Calculated properties

tetragonal PtCoCu2Al4 [#139]; rVV10; heat of formation: -0.45 eV/atom
rhombohedral LaAuGa2 [#166], neutral La antisite on the Au site, 32 atoms per supercell, pure elements as reference; HSE06 hybrid DFT (remark: doubtful: it includes the strain energy of another functional's geometry); E_f: 1.75 eV
trigonal GaAl3P3As [#156], (11-20) facet, t_film = 9.7 Å; HSE06 hybrid DFT; ionization energy: 6.05 eV
monoclinic BaAgCuSeS [#12]; HSE06 hybrid DFT; average distance from Se to the nearest atom: 2.288 Å; average distance from S to the nearest atom: 2.182 Å
orthorhombic InBiO4 [#65]; HSE06 hybrid DFT; calculated direct band gap: 0.738 eV; mh* (harmonic average over directions): 1.511 m_0
triclinic SrTeH2F4 [#2]; GGA-PBEsol (remark: doubtful); average distance from F to the nearest atom: 2.076 Å
tetragonal PbSnSe2 [#129], (100) facet, t_film = 4.4 Å; rev-vdW-DF2 (remark: doubtful: it includes the strain energy of another functional's geometry); surface energy: 0.30 J/m^2
ZrCu2Zn10 [P-1]; r2SCAN meta-GGA; a: 4.970 Å; b lattice parameter: 6.557 Å; lattice constant c: 6.570 Å
tetragonal NiAl5 [#123], (110) facet, t_film = 3.9 Å; DFT-LDA (remark: doubtful: it includes the strain energy of another functional's geometry); surface energy: 1.51 J/m^2
wolframite NiWO4; HSE12s (remark: not the ground state); calculated max. energy gap near EF: 4.471 eV; calculated highest occupied to lowest unoccupied eigenvalue gap: 4.471 eV; maximum atom-resolved spin moment: 1.810 Bohr magnetons; vs measured: band gap 3.0 eV (monoclinic wolframite, powder, 300 K, optical absorption), ordered moment 2.25 μB (single crystal, for Ni, single-crystal neutron diffraction)
orthorhombic Hf6VZn5 [#65], (010) facet, t_film = 20.8 Å; GGA-PBEsol; electronic DOS in a window of about ±0.2 eV centered on the Fermi energy: 0.868 states/eV per atom; spin polarisation of the electronic states near the Fermi level: -7.09 %; maximum atom-resolved spin moment: 0.788 Bohr magnetons
rhombohedral BiAlO3 [#161], Au on the Al site, substituted fraction x = 1/8; r2SCAN meta-GGA; total spin moment ms of the cell: 2 Bohr magnetons; maximum atom-resolved spin moment: 0.920 Bohr magnetons
tetragonal Ca4Ni3Bi8 [#115], neutral vacant Ca site (11-fold site), 30 atoms per supercell, pure elements as reference; GGA-PBEsol; E_f: 2.47 eV
monoclinic Sc2FeSi2 [#12], (010) facet, t_film = 3.9 Å; r2SCAN meta-GGA; electronic DOS in a window of about ±0.2 eV centered on the Fermi energy: 0.902 states/eV per atom
orthorhombic In4AlAsSb4 [#44], (010) facet, t_film = 9.0 Å; vdW-DF; electron affinity: 3.80 eV
orthorhombic SrTaNO2 [#46]; SCAN (remark: doubtful: it includes the strain energy of another functional's geometry); heat of formation: -2.70 eV/atom
tetragonal Y5ScCu4 [#123]; r2SCAN meta-GGA; heat of formation: -0.17 eV/atom
trigonal Ru2CoAg [#156]; GGA-PBEsol; mean atomic volume: 13.5 Å^3/atom
Pt7PdGe2Si6 [Pm]; MS1; electronic DOS in a window of about ±0.4 eV centered on the Fermi energy: 0.261 states/eV per atom
Sn3AsTe2, (110)-oriented slab, film thickness ~12 Å, plane indexed on the ordered lattice; GGA-PBEsol (remark: doubtful); electronic DOS in a window of about ±0.2 eV centered on the Fermi energy: 0.446 states/eV per atom
Ca2PdAu3In2 [P3m1], Ba substituting for Ca (14-fold site), 1 in 8; r2SCAN+SOC (remark: doubtful: it includes the strain energy of another functional's geometry); substitution energy E_sub: 0.84 eV
BeTl2SiTe4, (100)-oriented slab, approximately 8 Å thick, indexed in the ordered unit cell, with S on the outermost Te sites; HISS; electron affinity: 5.04 eV
monoclinic Pd4CuSn [#12], (010) facet, t_film = 8.6 Å; r2SCAN meta-GGA; ⟨dNN⟩: 2.684 Å; film thickness measured between the outermost atomic centers: 7.074 Å; shortest interatomic distance: 2.673 Å
triclinic In4HfSn2O12 [#1]; r2SCAN meta-GGA; mean atomic volume: 12.2 Å^3/atom